With r²SCAN+U+rVV10, we obtain for paramelaconite (Cu4O3) a volume per atom of 11.8 Å^3/atom. Experiment gives it a volume of 12.09 Å³/atom (diffraction).

Calculations on MoNi4P (space group Cmcm) with r2SCAN yield a volume per atom of 11.4 Å^3/atom.

With r²SCAN+U, we obtain for monoclinic LiCuMgCrO4 (space group P2/m) a volume per atom of 9.1 Å^3/atom.

With r²SCAN+U, we obtain for triclinic Mn2HfWO6 (space group P1) a maximum local magnetic moment of 4.16 μB, a volume magnetization μ0M of 0.78 T and an energy by which FM order is favored over the best competing order of -54 meV per magnetic atom.

Calculations on trigonal Li2Bi4Se7 (space group P-3m1) with r²SCAN+rVV10 yield a volume per atom of 27.1 Å^3/atom.

Calculations on orthorhombic MnIrB (space group Amm2) with r2SCAN yield a maximum local magnetic moment of 3.58 μB, a volume magnetization μ0M of 0.14 T, an absolute spin polarisation at the Fermi level of 9 % and an energy by which FM order is favored over the best competing order of -103 meV per magnetic atom.

With r2SCAN, we obtain for orthorhombic CaScCF (space group Pmmn) a formation enthalpy of -1.83 eV atom⁻¹.

Calculations on the (010) surface of Tl2Sn2S3 (space group C2/c) with r²SCAN+rVV10 yield a surface energy of 0.32 J m⁻².

With r²SCAN+rVV10, we obtain for monoclinic NiSi2S5 (space group C2/m) a formation enthalpy of -0.64 eV atom⁻¹.

Calculations on the orthorhombic La2Th3(001) surface (space group Immm) with r²SCAN+rVV10 yield a workfunction of 2.71 eV.

Calculations on CoGaNbS5 (space group P21/m) with r²SCAN+rVV10 yield a density of 4.17 g/cm^3, an atomization energy per atom of 4.61 eV atom⁻¹ and a DOS at the Fermi level of 0.108 per eV per atom.

With r2SCAN, we obtain for monoclinic YPt4In (space group C2/m) a bulk modulus B of 164 GPa.

With PET-MAD, harmonic, on a structure that the potential relaxed and DFT didn't, we obtain for monoclinic PtIrBr7 (space group P2_1/c) a wavenumber of the lowest-lying q = 0 optical phonon computed with an ML potential (negative for an unstable mode) of 30 cm^-1, a highest Γ-point phonon frequency without LO-TO splitting (machine-learning potential) of 237 cm^-1, a lowest phonon frequency at cell-doubling wavevectors from a machine-learning potential (negative if imaginary) of 15 cm^-1, a wavenumber of the largest imaginary mode from a machine-learned force field (written as negative, 0 if absent) of 0 cm^-1, a maximum phonon frequency (machine-learning potential) of 239 cm^-1 and a ⟨ωph⟩ (ML potential) of 132 cm^-1.

With HSE06, we obtain for hexagonal MnFeGa2Rh4O12 (space group P-6m2) a calculated energy band gap of 1.18 eV.

With r2SCAN, we obtain for cubic ScNi (space group Pm-3m) a volume per atom of 15.6 Å^3/atom. In the lab, it shows a volume of 15.94 Å³/atom (diffraction).

With HSE06, we obtain for η-Ta2N3 a calculated energy band gap of 0.00 eV.

With PBEsol, we obtain for LiNiN (space group P-6m2) a magnetization M of 0.00 μB per atom.

Calculations on trigonal ZrNbMn3Al (space group P-3m1) with r2SCAN yield a shear modulus of 85 GPa and a Young's modulus E of 198 GPa.

With r2SCAN, we obtain for tetragonal Fe2OsAl (space group P4/nmm) a formation enthalpy of -0.16 eV atom⁻¹.

With r²SCAN+U, we obtain for tetragonal NaMnO2 (space group I4_1/amd) a magnetization M of 0.00 μB per atom.

With r2SCAN, we obtain for Lu4O5 (space group C2) a calculated Eg^dir of 0.57 eV.

With r²SCAN+rVV10, we obtain for Sn2WO7 (space group P21/c) a calculated Eg^dir of 2.58 eV.

Calculations on triclinic Li(CF4)3(PF6) (space group P-1) with GW (G0W0@r²SCAN) yield a calculated energy band gap of 14.03 eV.

With r²SCAN+U, we obtain for rhombohedral Li2WTcO6 (space group R3) a volume per atom of 10.1 Å^3/atom.

With r2SCAN, we obtain for FeNi4SiTe2 (space group R3m) a spin-spiral energy gain over the lowest collinear state of 0.0 meV per magnetic atom, a spin rotation per unit length along the spiral propagation direction of 0 ° per nm and an angle away from parallel or antiparallel alignment for the spiral's nearest rotating spins of 0.00 °.

With r2SCAN, we obtain for tetragonal AlRuO3 (space group I4/mmm) a maximum local magnetic moment of 1.12 μB, a volume magnetization μ0M of 0.00 T and an energy by which FM order is favored over the best competing order of -18 meV per magnetic atom.

Calculations on cubic Bi2Ir2O7 (space group Fd-3m) with r2SCAN yield a volume per atom of 12.5 Å^3/atom.

Calculations on orthorhombic Mn4Ir2PtGa (space group Imm2) with r2SCAN yield a formation enthalpy of -0.43 eV atom⁻¹.

Calculations on InAlO3 (space group C2/m) with r²SCAN+rVV10 yield a density of 5.39 g/cm^3 and an atomization energy per atom of 5.58 eV atom⁻¹.

Calculations on tetragonal ScMnCoSi2 (space group P4/nmm) with r2SCAN yield a formation enthalpy of -0.65 eV atom⁻¹.

With r2SCAN, we obtain for monoclinic CaAgTe2 (space group C2) a magnetization M of 0.00 μB per atom.

Calculations on triclinic Sn7Se50 (space group P1) (NM calculation) with r²SCAN+rVV10 yield a formation enthalpy of -0.15 eV atom⁻¹.